When CsRbKAt3 in C2/m is calculated with N12, the calculated bandgap is 3.0 eV. We ran r2SCAN-L on MgHfIrGa in F-43m and found that its calculated bandgap is 0.0 eV. When Rb2InBiI6 in R3 is calculated with LDA, the calculated bandgap is 0.7 eV. When CaLaPt4 in F-43m is calculated with HSE03, the calculated bandgap is 0.0 eV. We ran SOGGA on Mg2Pb2SnS5 in R3m (under an applied pressure of 4 GPa) and found that its calculated bandgap is 0.0 eV. When cubic silicon nitride is calculated with HISS, the calculated bandgap is 5.5 eV. When it is measured, the band gap is 4.8 eV (cubic spinel, powder, soft X-ray absorption and emission spectroscopy). When GeSiC2 in R3m (-1% uniaxial strain along [0001]) is calculated with PBEsol+D3(BJ), the calculated bandgap is 0.4 eV. We ran GLLB-SC on Ba2SF2 in P-3m1 (constrained to the Sr2SF2 lattice) and found that its calculated bandgap is 6.3 eV. We ran PBEsol on Ru2O5 in C2/m and found that its calculated bandgap is 0.0 eV. We ran HSE06 on cadmium telluride in P4_2/mnm and found that its calculated bandgap is 1.6 eV. In experiments on CdTe (cubic, F-43m), the band gap is 1.45 eV. We ran DD-r2SCANH+SOC on LaHfSbO6 in P312 and found that its calculated bandgap is 6.4 eV. When MgCdZnS3 in P1 is calculated with GW (G0W0 from PBE), the calculated bandgap is 3.3 eV. When MgZrN2 in R-3m (-3% biaxial strain in the (0001) plane) is calculated with MGGAC, the calculated bandgap is 1.4 eV. When NaMgBN2 in I-4m2 is calculated with RS-DDH, the calculated bandgap is 4.4 eV. We ran DD-RSH-CAM on Cs2SrSnCl6 in Fm-3m and found that its calculated bandgap is 5.8 eV. We ran DD-r2SCANH+SOC on CaBi2TiO6 in R3 and found that its calculated bandgap is 4.1 eV. When ordered Hf0.75Ti0.25Se2 in P1 is calculated with B1WC, the calculated bandgap is 1.1 eV. When Cu2NiSnS4 in I-4 is calculated with TASK, the calculated bandgap is 0.0 eV. Experiment gives Cu2NiSnS4 (phase not stated) an optical gap of 1.35 eV (direct, Cu-rich and Ni-poor film, Tauc plot). We ran optB88-vdW on M'-lutetium tantalate in P2/c and found that its calculated bandgap is 4.1 eV. We ran PBEsol on In4AlGaP2As4 in Cm (+0.75% biaxial strain in the (001) plane) (remark: doubtful: the gap is so narrow that the bands may be crossed or inverted) and found that its calculated bandgap is 0.1 eV. We ran HSE06 on PtAgCu in I4mm and found that its calculated bandgap is 0.0 eV. We ran HSE06 on ordered SrInAlTe2.5Se1.5 in P1 and found that its calculated bandgap is 1.7 eV. We ran HSE03 on L12 Fe3Ga (+2% (001) biaxial strain, out-of-plane dimension fixed) and found that its calculated bandgap is 0.0 eV. When FeAlO4 in P2_1/c is calculated with HSE12s (remark: not the ground state), the calculated bandgap is 0.0 eV. We ran SCAN+rVV10 on PbHgSSe in P6_3mc (under an applied pressure of 1 GPa) and found that its calculated bandgap is 0.6 eV. When smithsonite (zinc carbonate) in R-3c (under an applied pressure of 4.5 GPa) is calculated with TPSS, the calculated bandgap is 4.0 eV. When Ca2HfZrSbP3 in Pm (+1% biaxial strain in the (001) plane, other dimensions held) is calculated with HSE03+SOC, the calculated bandgap is 0.0 eV. We ran r2SCAN0+SOC on BaScTe2F in P4/mmm and found that its calculated bandgap is 1.7 eV. We ran HSE06 on Mg2ZrGeN4 in Pmn21 and found that its calculated bandgap is 4.2 eV. When titanium arsenide in P-6m2 is calculated with HISS, the calculated bandgap is 0.0 eV. As measured, TiAs (P63/mmc) has a band gap of 0 eV (metallic, no gap). We ran MS2 on Zn3STe2 in Imm2 and found that its calculated bandgap is 1.3 eV. We ran PBEsol on LiHfRhPb in F-43m and found that its calculated bandgap is 1.3 eV.